Simulation summary

| crystal | symmetry | method | remark | highest optical phonon frequency at Γ [cm⁻¹] | experiment |
|---|---|---|---|---|---|
| LaAg2BiO2S2 | P4mm, no. 99 | DFT-r2SCAN | without LO-TO splitting | 452 | - |
| zinc gallium aluminum telluride ZnGaAlTe4 | I-4, no. 82 | r²SCAN+rVV10 | without LO-TO splitting | 324 | - |
| lithium calcium arsenide LiCaAs | Pnma, no. 62 | DFT-r2SCAN | without LO-TO splitting | 387 | - |
| AlSnO(BO3) | Pnma, no. 62 | DFT-r2SCAN | without LO-TO splitting | 1378 | - |
| barium dysprosium palladium oxide BaDy2PdO5 | P4/mbm, no. 127 | DFT-r2SCAN | without LO-TO splitting | 716 | - |
| In3SbS2 | Pmn21 | r²SCAN+rVV10 | without LO-TO splitting | 255 | - |
| K2PrCl5 | Pnma | r²SCAN+rVV10 | without LO-TO splitting | 253 | - |
| lithium gadolinium antimonide Li3GdSb2 | P-3m1, no. 164 | DFT-r2SCAN | without LO-TO splitting | 390 | - |
| magnesium manganese gallium oxide MgMnGaO4 | P4122, no. 91 | r²SCAN+U | without LO-TO splitting | 720 | - |
| intermetallic TiNi2Cu | Pmmn, no. 59 | DFT-r2SCAN | without LO-TO splitting | 290 | - |
| WSeS | P-3m1, no. 164 | r²SCAN+rVV10 | without LO-TO splitting | 431 | WSeS (Janus 2H-type monolayer, P3m1): highest zone-centre phonon = 423 cm⁻¹ (monolayer, 10 K, Raman) |
| β-Ag2HgI4 | - | r²SCAN+rVV10 | without LO-TO splitting | 131 | - |
| copper molybdenum oxide Cu4Mo5O17 | P-1, no. 2 | DFT-r2SCAN | without LO-TO splitting | 909 | - |
| barium lead oxide BaPbO3 | Imma, no. 74 | DFT-r2SCAN | has imaginary modes; without LO-TO splitting | 617 | - |
| MoSI | F-43m, no. 216 | DFT-r2SCAN | without LO-TO splitting | 451 | - |
| NaLaSe2 | R-3m | r²SCAN+rVV10 | without LO-TO splitting | 184 | - |